1. thortveitite-type manganese pyrophosphate: r²SCAN, with HSE06's ε∞ static dielectric constant κ 9.4; vs experimental value: static permittivity 7.34 (ceramic, microwave frequency)
2. BaGa2Ge2O8 (space group P21/c): HSE06 static dielectric constant κ 7.3; vs experimental value: static permittivity 7 (P21/a, ceramic, at ~13 GHz, 98% dense)
3. perovskite potassium zinc fluoride: r²SCANh static dielectric constant κ 8.2; vs experimental value: static permittivity 8.6 (single crystal, infrared reflectivity at room temperature)
4. thulium orthoferrite (space group #62): r²SCAN+D3, with HSE06's ε∞ static dielectric constant κ 27.4
5. chalcopyrite zinc silicon arsenide (space group #122): PBEsol static dielectric constant κ 14.5
6. geikielite (magnesium titanate) (space group #148): r²SCAN static dielectric constant κ 17.9; vs experimental value: static permittivity 17 (ceramic, at 5 GHz)
7. cubic iron disulfide: r²SCAN0 static dielectric constant κ 8.4; vs experimental value: static permittivity 26.31 (infrared reflectivity oscillator fit)
8. rock salt rubidium bromide (space group #225): PBE0 static dielectric constant κ 5.3; vs experimental value: static permittivity 4.86 (298 K)
9. RbTiO(AsO4) (space group Pna21): revPBE static dielectric constant κ 18.8
10. monazite-type samarium phosphate: PBEsol static dielectric constant κ 11.6; vs experimental value: static permittivity 11.1 (ceramic, microwave frequency)
11. tetragonal potassium azide: LDA static dielectric constant κ 5.2; vs experimental value: static permittivity 6.9
12. CdCl2-type NiI2 (space group R-3m): revPBE (remark: it relaxed far from the starting structure) static dielectric constant κ 6.2; vs experimental value: static permittivity 6.2 (along c, infrared reflectivity)
13. barium gadolinium niobate (space group #87): r²SCAN+rVV10, with HSE06's ε∞ static dielectric constant κ 41.6; vs experimental value: static permittivity 40 (Hakki-Coleman resonator)
14. sodium ditungstate (space group #64): r²SCAN0 static dielectric constant κ 8.2; vs experimental value: static permittivity 8.1 (ceramic, microwave frequency)
15. tetragonal barium tungstate: PBE static dielectric constant κ 9.8; vs experimental value: static permittivity 8.2 (ceramic, microwave)
16. T′-phase neodymium cuprate: HSEsol static dielectric constant κ 15.5; vs experimental value: static permittivity 19.3 (single crystal, in the basal plane, 300 K, infrared reflectance)
17. BaTm2ZnO5 (space group Pnma): r²SCAN static dielectric constant κ 18.1; vs experimental value: static permittivity 16.1 (at 9.9 GHz)
18. Y3Fe5O12 (space group Ia-3d): PBEsol static dielectric constant κ 27.4; vs experimental value: static permittivity 16.3 (garnet, ceramic)
19. rock-salt LiCl (space group Fm-3m): revPBE+D3 static dielectric constant κ 9.9; vs experimental value: static permittivity 12 (NaCl type, infrared reflectivity oscillator fit)
20. lithium iron phosphate (space group #62): B3LYP static dielectric constant κ 9.7
21. MgO (space group Fm-3m): LDA static dielectric constant κ 9.8; vs experimental value: static permittivity 9.65
22. β-cadmium diphosphide (space group #96): HSE06 static dielectric constant κ 9.9
23. rock salt strontium selenide: r²SCAN0 static dielectric constant κ 9.8; vs experimental value: static permittivity 8.5
24. eulytite (bismuth orthosilicate): r²SCAN0 static dielectric constant κ 14.1; vs experimental value: static permittivity 13.7 (single crystal, dielectric measurement versus frequency)